Computed values

Within HSE06@PBE, a sheet of Hf2ZrSe6 (R-3) (1 layer) is found to have an ionization potential of 5.92 eV.
The (11-20) surface of Zn2SSe (P3m1) (5.9 Å film) was studied in GGA-PBE, where its ionization potential equals 6.07 eV.
the rhombohedral Mg₂PBr(112̄0) surface (R3m) (12.7 Å film) was studied in GGA-PBE, where its ionization potential equals 5.10 eV.
A sheet of ZnBi2Te4 (R-3m) (2 layers) was studied in PW91, where its ionization potential equals 4.83 eV.
Within PBE0@PBE, a sheet of Ga2TeSe (P-3m1) (1 layer) (remark: doubtful) is found to have an ionization potential of 5.82 eV.
Within PBE+D3(BJ), a sheet of beta-GaS (P63/mmc) (4 layers) is found to have an ionization potential of 5.71 eV. Measurements on GaS (P63/mmc) find an ionisation energy of 6.5 eV (ultraviolet photoemission in ultrahigh vacuum).
Within PBE+D3(BJ), the trigonal InGaN₂(112̄0) surface (P3m1) (10.1 Å film) is found to have an ionization potential of 5.38 eV.
A 2D sheet of α-molybdenum ditelluride (2 layers) was studied in SCAN, where its ionization potential equals 4.92 eV. Experimentally, MoTe2 (P63/mmc) has an ionisation energy of 4.9 eV ((0001) face, photoemission).
Within HSE06@PBE, the orthorhombic Ge₂N₂O(010) surface (Cmc2₁) (5.8 Å film) is found to have an ionization potential of 7.27 eV.
Within HSE06@PBE, the monoclinic SrSiN₂(010) surface (P2₁/c) (10.9 Å film) is found to have an ionization potential of 4.45 eV.
the LiNbO3-type lithium tantalate(112̄0) surface (5.2 Å film) was studied in r²SCAN+rVV10, where its ionization potential equals 6.59 eV.
Within GGA-PBE, the (010) surface of Ta2O5 (Cmmm) (12.9 Å film) is found to have an ionization potential of 5.54 eV.